Computed values

We ran PBEsol on a neutral H interstitial defect in calcium lanthanum nitride (CaLaN4) in C2 (vs. pure elements, 24 atoms/cell) and found that its formation enthalpy is 0.54 eV.
When a neutral Zr interstitial in Pt3ZrTeSe7 in P3m1 (36-atom cell, from the pure elements) is calculated with PET-MAD-S 1.6 (machine-learned potential) (remark: doubtful: it includes the strain energy of another functional's geometry), the formation enthalpy is -1.93 eV.
When a (010)-oriented surface of magnesium osmium oxide (MgOsO4) in Cmmm (slab thickness = 16.2 Å) is calculated with MS-B86bl, the surface energy γ is 0.58 J m-2.
When La at the Sr position in strontium magnesium hydride (SrMgH4) in Cmc2_1 (1 out of 8) is calculated with vdW-DF-cx (remark: doubtful: it includes the strain energy of another functional's geometry), the energy of substitution is 0.67 eV.
We ran r2SCAN on ordered AgInTe0.5S1.5 in C2 and found that its average distance from Te to its 4 nearest neighbors is 2.781 angstrom and its average distance from S to its 4 nearest neighbors is 2.535 angstrom.
When Cu substituting for Ir (next to 6 Ir and 6 Ta) in Ta4Ir5 in I4/mmm (1 in 15) is calculated with PET-OMAD-S (machine-learned potential), the energy of substitution is 1.36 eV.
We ran MACE-MPA-0 (machine-learned potential) on Ba1 Ge2 Pd1 Si1(100) surface in I4mm (slab thickness = 9.0 Å) and found that its surface energy γ is 0.62 J m-2.
When SrNi2Si2N in I4/mmm is calculated with vdW-DF, the density of states N(E) averaged over approximately EF ± 0.4 eV is 0.357 states/eV per atom.
When a (110)-oriented surface of Sr-Mg-Cu compound SrMg3Cu in P2_1/m (slab thickness = 8.1 Å) is calculated with r2SCAN, the vacuum work function is 3.03 eV.
When a (110)-oriented surface of Ti-Ta compound Ti8Ta in I4/mmm (slab thickness = 6.1 Å) is calculated with r2SCAN, the surface energy γ is 1.73 J m-2.
We ran r2SCAN on Hf at the Zr position (site 1 of 2) in zirconium cobalt boride (ZrCo3B2) in R-3m (1 out of 6) and found that its cell parameter a is 8.338 angstrom, its lattice parameter c is 8.992 angstrom, its ⟨dNN⟩ (dopant site, 20-fold coordination) is 2.899 angstrom and its relative change in mean atomic volume is -0.189 %.
We ran r2SCAN on a thin (10-10)-oriented layer of Mg-La-Cu compound MgLaCu2 (around 8 angstroms thick, outermost copper swapped out for silver) and found that its density of states N(E) averaged over approximately EF ± 0.2 eV is 0.657 states/eV per atom.
When Zr at the Hf position in hafnium tungsten silicide (HfWSi) in Pnma (1 out of 8) is calculated with HSE06, the density of states N(E) averaged over approximately EF ± 0.4 eV is 0.308 states/eV per atom.
When a (001)-oriented surface of Mn-Co compound MnCo2 in Cmcm (slab thickness = 9.7 Å) is calculated with vdW-DF2 (remark: doubtful: it includes the strain energy of another functional's geometry), the surface energy γ is 1.99 J m-2.
When I at the Se position (site 4 of 4) in lead tin selenide (Pb5Sn2Se7) in C2/m (1 out of 14) is calculated with GAM (remark: doubtful: the cells may differ in a second way, such as a distortion that only some of them made, so their differences needn't come from the stated change), the energy of substitution is -0.07 eV.
When a neutral Cu interstitial defect in La3 N3 O4 Si2 in I-4m2 (vs. pure elements, 60 atoms/cell) is calculated with SevenNet-l3i5 (machine-learned potential), the formation enthalpy is 4.53 eV.
When a neutral missing Al atom in Mn-Au-Al compound MnAu4Al2 in I4/mmm (vs. pure elements, 28 atoms/cell) is calculated with N12 (remark: doubtful: it includes the strain energy of another functional's geometry), the formation enthalpy is 1.55 eV.
When the (101) surface of CrRu5Al4 in P4/mmm (11.6 Å film) is calculated with v2-sregTM, the density of states N(E) averaged over approximately EF ± 0.2 eV is 0.734 states/eV per atom, the DOS spin polarization near EF is 22.92 % and the maximum local spin moment is 1.887 Bohr magnetons.
When a neutral Li vacancy in a sheet of LiZnCl3 (40-atom cell) is calculated with HISS (remark: doubtful), the valence band maximum below the vacuum level is 8.63 eV.
When a neutral missing O atom in Ca1 Co1 O6 Te1 in P312 (supercell of 27 atoms) is calculated with r2SCAN+rVV10, the density of states N(E) averaged over approximately EF ± 0.4 eV is 0.276 states/eV per atom, the DOS spin polarization near EF is -67.79 %, the total spin moment per cell is 3 Bohr magnetons and the maximum local spin moment is 1.701 Bohr magnetons.
We ran r2SCAN on a (10-10)-oriented surface of Ru-Ir-Co compound Ru3Ir2Co in P-3m1 (slab thickness = 6.9 Å) and found that its vacuum work function is 4.82 eV.
When the (11-20) surface of CaYSeS in R3m (7.9 Å film) is calculated with HISS, the theoretical Eg is 0.00 eV.
We ran HSE06 on N substituting for S in Pd3In2S2 in R-3m (1 in 8) and found that its density of states N(E) averaged over approximately EF ± 0.4 eV is 0.302 states/eV per atom.
When Nb substituting for W in WMoS2Se2 in Pmn21 (1 in 4) is calculated with GFN1-xTB (tight binding) (remark: doubtful: it relaxed to a cell whose proportions differ from the given one's by over 8%), the theoretical width of the largest electronic gap close to EF is 0.939 eV and the theoretical energy gap between occupied and unoccupied states is 0.000 eV. As measured, WMoS2Se2 (alloy, P63/mmc) has an optical gap of 1.74 eV (nanostructure, UV-Vis absorbance).
We ran r2SCAN on the Fe-Co-Ni compound Fe5CoNi4 in P4/mmm and found that its cell parameter a is 2.511 angstrom, its lattice parameter c is 17.77 angstrom, its mass per unit volume is 8.495 g/cm3, its ⟨dNN⟩ is 2.504 angstrom and its shortest interatomic distance d_min is 2.500 angstrom.
We ran HSE06 on La2Pt3NiSi4 in P-4m2 and found that its density of states N(E) averaged over approximately EF ± 0.4 eV is 0.407 states/eV per atom.
We ran r2SCAN-L on a neutral B interstitial defect in yttrium aluminum silicide (YAlSi) in P31m (vs. pure elements, 27 atoms/cell) (remark: doubtful: it includes the strain energy of another functional's geometry) and found that its formation enthalpy is 0.44 eV.
We ran B3PW91 on Ni at the Ga position in TlSe-type In0.5Ga0.5Te in I4/mcm (1 out of 8) (remark: doubtful) and found that its total spin moment per cell is 1 Bohr magnetons.
We ran HISS on a (101)-oriented surface of Ti-Au compound TiAu2 in I4/mmm (slab thickness = 6.3 Å) and found that its theoretical Eg is 0.00 eV.
When SnGe3Si3C in Pm is calculated with r2SCAN, the volume is 20.1 Å3/atom.
When Ti at the Nb position in niobium vanadium antimonide (NbVSb4) in Cm (1 out of 6) is calculated with TM, the density of states N(E) averaged over approximately EF ± 0.4 eV is 0.392 states/eV per atom.
We ran BEEF-vdW on the Co-Al compound CoAl2 in Fm-3m and found that its volume is 15.1 Å3/atom.